First-principles data

Calculations on Hf3Be4C5 (R-3m) with r²SCAN yield a ρ of 8.98 g/cc, a signed distance to the hull of all other phases (positive above) of 43 meV/atom, an E_coh of 6.67 eV atom⁻¹ and a total DOS at the Fermi energy of 0.08 per eV per atom.

Calculations on orthorhombic SeO2 (Pna21) with a learned potential, on a structure that the potential relaxed and DFT didn't yield a volume after relaxation with a machine-learning interatomic potential instead of DFT of 14.42 Å^3/atom, a MLIP formation energy (MLIP-relaxed structure, no DFT relaxation) of -0.771 eV atom⁻¹ and an energy relative to competing phases from a machine-learning potential, on a geometry optimized with the potential but not with DFT of 26 meV/atom. As measured, SeO2 (P42/mbc) has a volume of 14.75 Å³/atom (286 K, diffraction) and a formation enthalpy of -225.1 kJ/mol, or -0.77767 eV/atom (298 K).

With r²SCAN, we obtain for monoclinic Cs2HgCd2Te3S (C2) (temperature: 300) a highest principal lattice thermal conductivity (LTC) at room temperature from an r2SCAN phonon BTE calculation of 0.35 W/(m K), a direction-averaged phonon thermal conductivity of the isotopically pure crystal at room temperature from the Boltzmann transport equation with r2SCAN of 0.28 W/(m K), a fractional four-phonon contribution to the inverse lifetime of heat-carrying phonons at room temperature from Boltzmann transport theory at the r2SCAN level of 20.0 %, a Λ_50 at room temperature (phonon BTE, r2SCAN) of 16.8 nm, a κ_ph,a (300 K, r2SCAN BTE) of 0.35 W/(m K) and a b-axis lattice thermal conductivity at room temperature from the Boltzmann transport equation with r2SCAN of 0.29 W/(m K).

Calculations on trigonal Ta9Os8AuSn3Sb6 (P31m) (temperature: 300) with r²SCAN yield a c-axis lattice thermal conductivity at room temperature from the Boltzmann transport equation with r2SCAN of 13.69 W/(m K).

With r²SCAN, we obtain for tetragonal LiBePS4 (I-4) a modulus of rigidity (G) of 23 GPa and a Young's modulus E of 58 GPa.

With r²SCAN, we obtain for orthorhombic MgCoIrS4 (Imma) a ΔE_f of -0.79 eV atom⁻¹.

Calculations on orthorhombic LiCuInI3 (Cmcm) with vdW-DF3-opt2 yield a computed minimum vertical gap between the valence and conduction bands of 2.11 eV.

With r²SCAN, we obtain for tetragonal CuBe2AlTe4 (I-4) a modulus of rigidity (G) of 34 GPa and a Young's modulus E of 85 GPa.

Calculations on cubic ordered CdSe0.25S0.75 (P-43m) with TASK yield a computed direct–fundamental bandgap difference (TASK) of 0.00 eV.

Calculations on Ca5In2P6 (Pbam) with r²SCAN yield a computed energy band gap of 0.79 eV.

Calculations on rhombohedral HfGe4S6 (R3c) with HSE06 yield a computed energy band gap of 1.67 eV.

With HSE06, we obtain for orthorhombic Al2O3 (Pbcn) a HSE06 lattice thermal conductivity along the most conductive direction at room temperature of 23.31 W/(m K).